DFT results

| formula | symmetry | system | measured | functional | remark | computed band gap [eV] |
|---|---|---|---|---|---|---|
| Ga$_{2}$Ir$_{3}$Fe | P4/mmm, No. 123 | biaxial ε$_{∥}$ = +1%, (110) plane | - | DFT-PBEsol | - | 0.0 |
| Ta$_{6}$O | C2/m, No. 12 | under an applied pressure of 9 GPa | - | DFT-HSE06 | - | 0.0 |
| ordered AuCd$_{0.5}$Zn$_{0.5}$ | P4/mmm, No. 123 | - | - | DFT (LDA) | - | 0.0 |
| AlCoRuNb | F-43m, No. 216 | - | - | DFT-r2SCAN | - | 0.0 |
| Nb$_{3}$HfCN$_{2}$ | Imm2, No. 44 | - | - | DFT-r2SCAN | - | 0.0 |
| face-centered cubic iridium | - | [110], [001] shear strain component = +4.5% | unstrained Ir (Fm-3m): band gap = 0 eV (a metal, no gap) | HSE12s | - | 0.0 |
| scandium orthoniobate (ScNbO$_{4}$) | Cmmm, No. 65 | -0.8% uniaxial strain parallel to [100] | unstrained ScNbO4 (monoclinic wolframite-type, P2/c): band gap = 4.8 eV (powder, UV-vis diffuse reflectance) | evGW0@r2SCAN | - | 3.9 |
| Ni$_{3}$PtGe$_{2}$ | P-6m2, No. 187 | - | - | vdW-DF | - | 0.0 |
| H$_{4}$SnNCl$_{3}$ | R3, No. 146 | at the lattice parameters of H$_{4}$SnNBr$_{3}$ | - | DFT-HSE06 | - | 4.1 |
| CdGaInO$_{4}$ | R3m, No. 160 | - | - | r2SCAN+D3(BJ) | - | 1.3 |
| CTe2 | Pa-3 | - | - | r2SCAN+rVV10 | - | 1.4 |
| Ru$_{3}$Ti | Pm-3m, No. 221 | - | - | HISS | - | 0.0 |
| YCa$_{2}$Se$_{3}$ | P-3m1, No. 164 | at the lattice parameters of Ca$_{2}$YS$_{3}$ | - | DFT-PBEsol | - | 0.0 |
| WUB$_{4}$ | Cmmm, No. 65 | biaxial ε$_{∥}$ = +1%, (001) plane | - | DFT-HSE06 | - | 0.0 |
| CaTeF$_{6}$ | Immm, No. 71 | at the lattice parameters of SrTeF$_{6}$ | - | DFT-HSE06 | - | 5.7 |
| ordered W$_{1.5}$Mo$_{0.5}$CuAl$_{5}$ | P4/mmm, No. 123 | under biaxial strain of +1% in the (001) plane, other dimensions fixed | - | DFT-PBEsol | - | 0.0 |
| Cu$_{6}$PtNi | P4/nmm, No. 129 | - | - | DFT-PBEsol | - | 0.0 |
| SnZrMg$_{2}$N$_{4}$ | P2/m, No. 10 | - | - | DFT-HSE06 | - | 2.7 |
| silicon(IV) fluoride (SiF$_{4}$) | Fdd2, No. 43 | - | - | HSE06+D3(BJ) | - | 10.0 |
| ordered LiAuSe$_{0.5}$S$_{0.5}$ | C2/m, No. 12 | - | - | PBE0 | - | 2.6 |
| SnTl$_{2}$F$_{2}$Cl$_{4}$ | C2/m, No. 12 | - | - | TM | - | 3.0 |
| IrMoTaTi | F-43m, No. 216 | - | - | DFT-HSE06 | - | 0.0 |
| Zr4HfAlN6 | C2/m | -1% biaxial strain in the (001) plane | - | HISS | - | 0.0 |
| ordered Si$_{0.75}$Ge$_{0.25}$C | Cm, No. 8 | Cm ordered phase, 33% dissimilar pairs | - | DFT (LDA) | - | 2.2 |
| ordered Mg$_{0.4}$Hg$_{0.6}$Te | I-4m2, No. 119 | biaxial ε$_{∥}$ = +0.8%, (001) plane | - | DFT-HSE06 | - | 1.0 |
| Ir$_{2}$VTa | I4/mmm, No. 139 | - | - | PBEsol+DMFT | - | 0.0 |
| InSb | P42/mnm | - | InSb (F-43m): band gap = 0.16 eV | DFT-r2SCAN | doubtful: the gap is so narrow that the bands may be crossed or inverted | 0.1 |
| SnCu$_{2}$Te$_{3}$ | P2$_{1}$/m, No. 11 | - | - | HSE06+D3(BJ) | - | 0.0 |
| sellaite (magnesium difluoride) | - | under biaxial strain of +3% in the (110) plane, other dimensions fixed | unstrained MgF2 (P42/mnm): band gap = 12.4 eV (reflectance) | DFT-HSE06 | - | 9.0 |
| Cs2PdSe2 | Immm | - | - | DFT-HSE06 | - | 1.9 |
| Al$_{4}$CuAg$_{3}$Te$_{8}$ | P-4, No. 81 | - | - | B1WC | - | 2.0 |
| MgBaSeSO$_{8}$ | R3, No. 146 | under an applied pressure of 2.5 GPa | - | mBJ | - | 6.9 |